BEEF-vdW run on Heusler Ru2HfSn finished: lattice constant a = 6.459 Å
PBE run on C16 Zr2Ni (I4/mcm) finished: lattice constant a = 6.505 Å, lattice constant c = 5.235 Å [experiment: a = 6.509, c = 5.259 Å (303 K, powder XRD)]
AM05 run on Li2In2SiS6 (Cc) finished: lattice constant a = 12.133 Å, lattice constant b = 7.107 Å, lattice constant c = 12.112 Å, cell angle β = 109.96 degrees [experiment: a = 12.074, b = 7.022, c = 12.08 Å (single crystal, 296 K, single-crystal diffraction, on the paper's own axes)]
rev-vdW-DF2 run on L21 Ni2NbGa finished: lattice constant a = 5.957 Å [experiment: a = 5.956 Å (experimental value quoted from Waki et al.)]
PBEsol run on CsLu7S11 (Cmce) finished: lattice constant a = 15.053 Å, lattice constant b = 13.209 Å, lattice constant c = 18.581 Å [experiment: a = 15.228, b = 13.357, c = 18.777 Å (293 K, diffraction, on the paper's own axes)]
r²SCAN+D4 run on filled skutterudite PrFe4P12 finished: lattice constant a = 7.772 Å [experiment: a = 7.815 Å (filled skutterudite)]
r²SCAN0 run on Tl2CeP2S7 (P21/c) finished: lattice constant a = 9.575 Å, lattice constant b = 6.758 Å, lattice constant c = 20.692 Å, cell angle β = 109.07 degrees
r²SCAN-L run on K3Cu3Th2S7 (Cmcm) finished: lattice constant a = 4.055 Å, lattice constant b = 14.123 Å, lattice constant c = 24.653 Å
RPBE run on Na2Ga2GeS6 (Fdd2) finished: lattice constant a = 12.751 Å, lattice constant b = 23.458 Å, lattice constant c = 7.677 Å [experiment: a = 12.405, b = 22.73, c = 7.274 Å (293 K, diffraction, on the paper's own axes)]
MS2 run on CsDyZnTe3 (Cmcm) finished: lattice constant a = 4.372 Å, lattice constant b = 17.132 Å, lattice constant c = 11.573 Å [experiment: a = 4.384, b = 16.709, c = 11.619 Å (153 K, diffraction, on the paper's own axes)]
optB86b-vdW run on cesium antimony iodide (Cs3Sb2I9) (P-3m1) finished: lattice constant a = 8.380 Å, lattice constant c = 10.360 Å [experiment: a = 8.435, c = 10.39 Å (diffraction)]
PBE run on Ag7PbP3S12 (P21/c) (remark: it relaxed far from the starting structure) finished: lattice constant a = 11.002 Å, lattice constant b = 10.140 Å, lattice constant c = 21.757 Å
B3LYP run on cesium (Cs) (Fm-3m) finished: lattice constant a = 7.926 Å
B3LYP run on crednerite (CuMnO2) finished: lattice constant a = 5.816 Å, lattice constant b = 2.897 Å, lattice constant c = 5.923 Å, cell angle β = 104.47 degrees [experiment: a = 5.592, b = 2.883, c = 5.892 Å (on the paper's own axes)]
HSE06+D3 run on manganese bromide (MnBr2) (P-3m1) (remark: D3 may have made this false) finished: lattice constant a = 3.821 Å, lattice constant c = 6.106 Å [experiment: a = 3.869 Å (CdI2 type)]
HSEsol run on rubidium hexafluorozirconate (Rb2ZrF6) (P-3m1) finished: lattice constant a = 6.103 Å, lattice constant c = 4.756 Å [experiment: a = 6.16, c = 4.82 Å (X-ray diffraction)]